Calculated properties

Compound; Space group; experiment; Functional; Remark; Result
Mg2O8Ti3; C2/m; -; HSE06; -; "computed Eg^dir 4.23 eV; computed Eg (with SOC) 4.11 eV"
SrCaTi2N4; P4mm; -; HSE06; -; "computed Eg^dir 1.94 eV; computed Eg (with SOC) 1.92 eV"
C15H9F9Sn; P-1; -; r2SCAN+rVV10; -; "computed Eg^dir 3.94 eV; computed Eg (with SOC) 3.92 eV"
CsO8TlW2; P-3m1; -; HSE06; -; "computed Eg^dir 4.89 eV; computed Eg (with SOC) 4.90 eV; computed minimum direct band gap with spin-orbit coupling 4.90 eV"
C10H16Cl2N4O8; P-1; -; HSE06; -; "computed Eg^dir 6.06 eV; computed Eg (with SOC) 6.00 eV"
Ba2SrGa2As4; C2/m; -; HSE06; -; "computed Eg^dir 0.48 eV; computed Eg (with SOC) 0.43 eV; computed minimum direct band gap with spin-orbit coupling 0.47 eV"
K2Pu2HfSe6; C2/m; -; r2SCAN+rVV10; -; computed Eg^dir 0.88 eV
Ba2LuNbO6; Fm-3m; -; HSE06; -; "computed Eg^dir 4.53 eV; computed Eg (with SOC) 4.50 eV; computed minimum direct band gap with spin-orbit coupling 4.50 eV"
Sc2Se2S; C2/m; -; GW (G0W0 from r2SCAN); -; "computed Eg^dir 2.85 eV; quasi-particle pole strength at the valence band top 0.76; QP renormalization factor Z_CBM 0.75; computed Eg (with SOC) 1.96 eV; computed minimum direct band gap with spin-orbit coupling 2.82 eV"
SiO2; C2/m; "SiO2 (P42/mnm): optical gap 8.75 eV (single crystal, 290 K, optical absorption threshold); SiO2 (quartz, P3121): band gap 9.0 eV (approximate)"; HSE06; -; "computed Eg^dir 7.30 eV; computed Eg (with SOC) 7.30 eV"
HfRhSnTc; F-43m; -; HSE06; -; "computed Eg^dir 0.27 eV; computed Eg (with SOC) 0.25 eV; computed minimum direct band gap with spin-orbit coupling 0.25 eV"
Li6V2O7; P-1; -; HSE06; -; computed Eg^dir 3.09 eV
Li4O6RhTi; C2; -; HSE06; -; computed Eg^dir 1.67 eV
DyHo2K3O6; C2/m; -; HSE06; 4f levels left out; computed Eg^dir 5.67 eV
F6HfMg; R-3; -; HSE06; -; "computed Eg^dir 9.91 eV; computed Eg (with SOC) 9.90 eV; computed minimum direct band gap with spin-orbit coupling 9.90 eV"
Cs2KSb2; C2/c; -; HSE06; -; computed Eg^dir 0.41 eV
C7H7ClN2S; P-1; -; HSE06; -; "computed Eg^dir 4.42 eV; computed Eg (with SOC) 4.40 eV"
Tl3Ac2NpTe6; C2/m; -; HSE06; -; computed Eg^dir 2.11 eV
La2O9Ti3; P-1; -; HSE06; -; "computed Eg^dir 4.25 eV; computed Eg (with SOC) 4.23 eV"
AgO6Pb2Pu; R3; -; HSE06; -; computed Eg^dir 2.34 eV
Br4F2Rb2Ru; C2/m; -; HSE06; -; computed Eg^dir 2.29 eV
CdCl2FTl; P21/m; -; HSE06; -; "computed Eg^dir 4.77 eV; computed Eg (with SOC) 4.56 eV; computed minimum direct band gap with spin-orbit coupling 4.72 eV"
orthorhombic DyMnO3; -; -; HSE06; 4f levels left out; computed Eg^dir 1.91 eV
Y6MnBr10; P-1; -; HSE06; -; computed Eg^dir 0.66 eV